compound; space group; system; functional; remark; result; expt.
FeTa2O6; P42/mnm; transition: Curie; PBE+U linear response; -; θ_CW (linear response) -9 K; Curie-Weiss temperature = -8.3 K (roughly, from the magnetic susceptibility, on a single crystal)
orthorhombic WOF4; Pca2_1; -; r²SCAN; -; average volume per atom 16.7 Å3/atom; WOF4 (C2/m): volume = 14.86 Å³/atom (diffraction)
tetragonal Ta4W4NiSe; P4/nmm; -; r2SCAN+rVV10; -; average volume per atom 16.6 Å3/atom; -
K3Si2F11; C2/m; -; r2SCAN+rVV10; -; net spin moment 0.00 Bohr magnetons per atom; -
tetragonal CaEu4Cl4F6; I4/mmm; -; r²SCAN; -; calculated minimum direct energy gap 1.13 eV; -
tetragonal NaLi2AlF6; I4_1/acd; -; PBE0; -; enthalpy of formation -3.34 eV atom⁻¹; -
rhombohedral BaVB2O6; R-3; -; a learned potential, on a structure that the potential relaxed and DFT didn't; -; "volume of the MLFF-optimized structure without DFT optimization 11.59 Å3/atom; E_f (MLIP energy and geometry, not DFT-relaxed) -2.844 eV atom⁻¹; MLIP energy above competing phases (MLIP-relaxed structure, no DFT relaxation) 74 meV per atom"; -
Rb2Pb(CO3)2; R-3m; -; r²SCAN; -; calculated minimum direct energy gap 4.16 eV; -
monoclinic BaSi3P2Se4; P2_1; -; r2SCAN+rVV10; -; enthalpy of formation -0.77 eV atom⁻¹; -
CsAuSb; C2/m; -; r²SCAN; -; calculated E_g 0.20 eV; -
monoclinic AgGaSeS; P2_1/c; -; GGA-PBE; -; "density ρ 4.92 g/cm³; E_coh 3.11 eV atom⁻¹"; -
HgMo6S8; R-3; -; a Pourbaix diagram (r2SCAN, with tabulated energies of ions and oxides); -; "mole fraction of constituent elements other than O and H leached or evolved as gas at 0 V, pH 0 13 %; volume ratio of oxygen-containing solid products to the parent phase at pH 0 and 0 V 0.0; aqueous decomposition free energy ΔG_pbx at 0 V and pH 0 0.24 eV atom⁻¹"; -
monoclinic Zn(OH)2·3H2O; Cc; -; r2SCAN+rVV10; -; enthalpy of formation -1.14 eV atom⁻¹; -
hexagonal MnNiGe; P-62m; transition: Curie; PBE linear response; -; "θ_CW (linear response) 683 K; magnon band width W_mag (linear-response method) 161 meV"; -
orthorhombic ZrNb3B5; Cmcm; -; GGA-PBE; -; average volume per atom 11.1 Å3/atom; -
triclinic Cs2Cd3Nb2S9; P1; gap: G0W0, wavelength: 589, thickness: 500; r2SCAN with independent particles and G0W0's gap, at long wavelengths; -; "long-wavelength refractive index (IPA) 2.11; long-wavelength birefringence in the independent-particle approximation 0.039"; -
cubic SrLaCoFeO6; F-43m; -; r2SCAN+U; -; enthalpy of formation -2.40 eV atom⁻¹; -
trigonal LuGaTeO6; P312; -; r2SCANh; -; "calculated minimum direct energy gap 5.15 eV; calculated fundamental gap including spin–orbit effects 4.95 eV; density ρ 7.32 g/cm³; decomposition energy (negative if stable) -9 meV per atom"; -
fluorite-type SnO2; -; -; HSE; -; average volume per atom 10.7 Å3/atom; SnO2 (P42/mnm): volume = 11.92 Å³/atom (diffraction)
orthorhombic LiPtCrO4; Imma; -; GGA-PBEsol; -; enthalpy of formation -1.48 eV atom⁻¹; -
monoclinic LaSeBr; P2_1/c; -; r2SCAN+rVV10; -; net spin moment 0.00 Bohr magnetons per atom; -
tetragonal ZrVH4; P4/mmm; -; r²SCAN; -; average volume per atom 7.9 Å3/atom; -
Dy2Rh2Sn; P4/mbm; -; GGA-PBE; 4f moments left out; net spin moment 0.00 Bohr magnetons per atom; -
Li2Sr3Fe4O11; Cmmm; -; r2SCAN+U; -; enthalpy of formation -2.20 eV atom⁻¹; -
tetragonal AgAl5Se8; P-42m; -; HSE; -; calculated E_g 2.23 eV; -
monoclinic La3Sn2Si; C2/m; -; r²SCAN; -; calculated E_g 0.00 eV; -
Li4Fe5(PO4)6; Pc; -; r2SCAN+U; -; "density ρ 3.24 g/cm³; decomposition energy (negative if stable) 11 meV per atom"; -
orthorhombic LaPtGa4; Cmcm; nonmagnetic calculation; r²SCAN; -; average volume per atom 19.4 Å3/atom; -
cubic PdBeAs; F-43m; -; r²SCAN; -; calculated E_g 0.00 eV; -
LaMgCu2; P63/mmc; -; r²SCAN; -; "density ρ 5.78 g/cm³; decomposition energy (negative if stable) 29 meV per atom; E_coh 3.51 eV atom⁻¹; D(E_F) 0.74 per eV per atom"; -
BrCl; P-1; -; HSE; -; calculated minimum direct energy gap 1.50 eV; -
triclinic Li13Co6RuO20; P1; -; r2SCAN+U; -; average volume per atom 8.1 Å3/atom; -